crystal; symmetry; theory; cell volume per atom [Å^3/atom]; measured
PdAg4AlO2; P-3m1; r2SCAN; 13.8; -
LiRaBr3; R-3c; r2SCAN+rVV10; 28.6; -
MoO3; Pmc21; r2SCAN+rVV10; 13.6; MoO3 (Pnma): volume = 12.69 Å³/atom (diffraction)
PtAu3Si; Cm; r2SCAN; 17.8; -
HgInPb; P3m1; r2SCAN; 28.0; -
ZrTaTc2; Fm-3m; r2SCAN; 16.7; -
Na3SrAu; Pmmn; r2SCAN+rVV10; 34.3; -
Ba3Cu2Si4; P-62m; r2SCAN+rVV10; 24.9; -
MgPb2H; P-3m1; r2SCAN; 21.4; -
K3Re2P4; Cm; r2SCAN+rVV10; 28.6; -
LiCa2Zn2P3; P63/mmc; HSE06; 19.2; -
HfTaOs2; Fm-3m; r2SCAN; 16.4; -
RbGa7; R-3m; r2SCAN+rVV10; 22.1; volume = 22.46 Å³/atom (diffraction)
Li2BiInS4; C2/c; r2SCAN; 20.5; -
In2Se5; I4/m; r2SCAN; 28.1; -
TiSb2; I4/mcm; r2SCAN; 21.7; volume = 21.42 Å³/atom (293 K, diffraction)